crystal; symmetry; system; observed; theory; remark; result
SnGeS2Se2; Pm; -; -; PBE+D3(BJ); -; average spacing between adjacent layers 5.859 angstrom
Ga3AlAsP2Sb; Aem2, #39; Be-for-Al substitution, 1 in 4; -; PET-MAD-S 1.6 (machine-learned potential); -; substitutional energy 0.73 eV
Sb3GaSe4Te2; Cm, #8; two-dimensional crystal, 1 layer; -; LDA; -; theoretical energy band gap 0.21 eV
AlSb2BiTe5; P3m1, #156; neutral vacant Te site (site 3 of 5), 36-atom cell, from the pure elements; -; rev-vdW-DF2; -; ΔEf 1.37 eV
Hf3ZrS8; P2/m, #10; two-dimensional crystal, 2 layers; -; PBE+D3(BJ); -; cleaving energy 0.42 J/m^2
Al2SeS; P-6m2, #187; Br-for-Se substitution, 1 in 8; -; HSE06; doubtful; "total spin moment ms of the cell 0.500 Bohr magnetons; highest spin moment of any atom 0.025 Bohr magnetons"
chalcopyrite CuInSe2; -; neutral vacant Se site, 32-atom cell, from the pure elements; -; LDA; doubtful: it includes the strain energy of another functional's geometry; ΔEf 2.42 eV
γ-Ge3N4; Fd-3m; O substituting for N, 1 in 16; -; BLYP; -; "theoretical widest gap in the density of states around EF 1.785 eV; theoretical highest occupied to lowest unoccupied eigenvalue gap 0.000 eV"
(111) Sc3In surface; Pm-3m, #221; 10.3 Å film; -; LDA; -; WF 3.96 eV
(11-20) Li2CdZnP2 surface; R3m, #160; 4.2 Å film; -; WC; -; E_vac − E_VBM 4.05 eV
(010) PbSO3 surface; P2_1/m, #11; 10.6 Å film; -; r2SCAN; -; "mean distance to the closest neighbouring atom 1.717 angstrom; geometric slab thickness excluding atomic radii 10.29 angstrom; smallest interatomic separation 1.492 angstrom"
(010) Ga-I surface; -; 7.8 Å film; Ga (Cmce): mean surface energy 0.77 J/m² (293 K); PBE; -; surface energy per unit area 0.72 J/m^2
Fe4Co; R-3m, #166; Mn-for-Co substitution, 25% Mn; -; PBE; doubtful; electronic DOS in a window of about ±0.4 eV centered on the Fermi energy 0.832 states/eV per atom
SrCu2Sb2; P4/nmm, #129; -; a = 4.516, c = 10.901 Å (CaBe2Ge2-type tetragonal, 300 K, powder XRD); r2SCAN; -; "lattice parameter along the a axis 4.563 angstrom; unit-cell parameter c 10.79 angstrom"
PdZnAl4; I422, #97; Ga-for-Zn substitution, 1 in 4; -; PBE; -; "lattice parameter along the a axis 6.224 angstrom; unit-cell parameter c 5.069 angstrom; mean dopant-site bond length (CN = 10) 2.676 angstrom; relative change in mean atomic volume 0.526 %"
YLuF6; P2/m, #10; Hf-for-Y substitution, 1 in 4; -; PBEsol; -; "total spin moment ms of the cell 0.997 Bohr magnetons; highest spin moment of any atom 0.680 Bohr magnetons"
AlNb2; P6_3/mmc, #194; neutral Al-on-Nb antisite (14-fold site), 36-atom cell, Nb-rich; -; PET-OMat-S (machine-learned potential); -; ΔEf 0.39 eV
Si2CGe; P3m1, #156; -; -; PBE; -; electronic DOS in a window of about ±0.2 eV centered on the Fermi energy 0.186 states/eV per atom
(110) zinc-blende SiGe surface; -; 11.8 Å film, hydrogen-capped; -; r2SCAN; -; E_vac − E_VBM 4.59 eV
(110) Li3Sb surface; Fm-3m, #225; 9.3 Å film; -; TPSS; doubtful: it includes the strain energy of another functional's geometry; surface energy per unit area 0.56 J/m^2
AgCuAl2; Pmmm, #47; -; -; PBEsol; -; average volume per atom 14.6 Å³ per atom
(001) CoNi2Si6 surface; Immm, #71; 17.0 Å film; -; PBEsol; -; "mean distance to the closest neighbouring atom 2.300 angstrom; geometric slab thickness excluding atomic radii 15.16 angstrom; smallest interatomic separation 2.250 angstrom"
breithauptite (NiSb); P6_3/mmc, #194; (10-10) facet, 6.9 Å film; -; r2SCAN; -; electronic DOS in a window of about ±0.2 eV centered on the Fermi energy 0.888 states/eV per atom
CaC2; I4/mmm, #139; -; CaC2 (P-1): volume 16.32 Å³/atom (diffraction); PBEsol; -; average volume per atom 15.4 Å³ per atom